{"formula": "triclinic SeS", "sg": "P1", "case": "+3% biaxial strain in the (001) plane", "xc": "HSE06+D3", "remark": "doubtful: two programs disagree under rev-vdW-DF2", "lattice parameter a [Å]": 4.738, "unit cell dimension b [Å]": 4.794}
{"formula": "BaTa2S6", "sg": "C2/m", "case": "-1% biaxial strain in the (100) plane", "xc": "hybrid DFT (HSE06)", "lattice parameter a [Å]": 11.90, "unit cell dimension b [Å]": 4.668, "unit-cell edge length c [Å]": 9.306, "ρ [g/cc]": 4.799, "mean distance to the closest neighbouring atom [Å]": 2.396, "shortest Ta nearest-neighbour distance [Å]": 2.252}
{"formula": "monoclinic Ag7AuGa2Sb", "sg": "Cm", "xc": "DFT (r2SCAN)", "lattice parameter a [Å]": 14.62, "unit cell dimension b [Å]": 4.182, "unit-cell edge length c [Å]": 6.744, "ρ [g/cc]": 10.26, "mean distance to the closest neighbouring atom [Å]": 2.780, "conventional unit-cell parameter β [degrees]": 107.8}
{"formula": "2H-ScCuO2", "sg": "P63/mmc", "case": "-0.75% uniaxial strain along [0001]", "xc": "hybrid DFT (HSE06)", "lattice parameter a [Å]": 3.237, "unit-cell edge length c [Å]": 11.32, "ρ [g/cc]": 4.543, "mean distance to the closest neighbouring atom [Å]": 1.901, "shortest Cu nearest-neighbour distance [Å]": 1.828, "maximum first-shell bond length around copper [Å]": 1.828, "expt.": "unstrained ScCuO2 (P63/mmc): a = 3.215, c = 11.386 Å (290 K, diffraction)"}
{"formula": "C2H6Br5SeTa", "sg": "Cmc21", "case": "+0.8% biaxial strain in the (100) plane", "xc": "r2SCAN+D3(BJ)", "lattice parameter a [Å]": 8.432, "unit cell dimension b [Å]": 12.38, "unit-cell edge length c [Å]": 11.54, "ρ [g/cc]": 3.802, "mean distance to the closest neighbouring atom [Å]": 1.699, "shortest H nearest-neighbour distance [Å]": 1.085}
{"formula": "monoclinic Ni2AgS4", "sg": "P2/m", "case": "at 6 GPa", "xc": "DFT (r2SCAN)", "lattice parameter a [Å]": 5.807, "unit cell dimension b [Å]": 6.900, "unit-cell edge length c [Å]": 6.126, "ρ [g/cc]": 5.248, "mean distance to the closest neighbouring atom [Å]": 2.239, "shortest S nearest-neighbour distance [Å]": 2.166}
{"formula": "rhombohedral LuZnPO", "sg": "R-3m", "case": "-2.4% uniaxial strain along [0001]", "xc": "hybrid DFT (HSE06)", "lattice parameter a [Å]": 3.864, "unit-cell edge length c [Å]": 29.30, "ρ [g/cc]": 7.558, "mean distance to the closest neighbouring atom [Å]": 2.267, "shortest O nearest-neighbour distance [Å]": 2.177, "maximum first-shell bond length around oxygen [Å]": 2.292}
{"formula": "trigonal Ba3NbFe2S9", "sg": "P-3m1", "case": "at 1 GPa", "xc": "DFT (r2SCAN)", "lattice parameter a [Å]": 6.750, "unit-cell edge length c [Å]": 8.330, "ρ [g/cc]": 4.572, "mean distance to the closest neighbouring atom [Å]": 2.583, "shortest Fe nearest-neighbour distance [Å]": 2.341, "maximum first-shell bond length around iron [Å]": 2.415}
{"formula": "monoclinic AgCuHgSnSe4", "sg": "C2", "xc": "DFT (r2SCAN)", "lattice parameter a [Å]": 8.288, "unit cell dimension b [Å]": 12.30, "unit-cell edge length c [Å]": 5.860, "ρ [g/cc]": 6.343, "mean distance to the closest neighbouring atom [Å]": 2.505}
{"formula": "rhombohedral CdGd3O", "sg": "R-3m", "xc": "DFT-PBEsol", "lattice parameter a [Å]": 6.737, "unit-cell edge length c [Å]": 8.299, "ρ [g/cc]": 9.166, "mean distance to the closest neighbouring atom [Å]": 2.583, "shortest Cd nearest-neighbour distance [Å]": 3.368, "maximum first-shell bond length around cadmium [Å]": 3.381}
{"formula": "BiSb3P4S4", "sg": "P1", "xc": "rVV10", "lattice parameter a [Å]": 6.134, "unit cell dimension b [Å]": 7.380, "unit-cell edge length c [Å]": 8.175, "ρ [g/cc]": 4.207, "mean distance to the closest neighbouring atom [Å]": 2.307}
{"formula": "monoclinic As4Te3S3", "sg": "Cm", "case": "-1.2% biaxial strain in the (001) plane", "xc": "HSE06+D3", "lattice parameter a [Å]": 13.71, "unit cell dimension b [Å]": 3.725, "unit-cell edge length c [Å]": 9.808, "ρ [g/cc]": 5.180, "mean distance to the closest neighbouring atom [Å]": 2.438, "shortest Te nearest-neighbour distance [Å]": 2.656}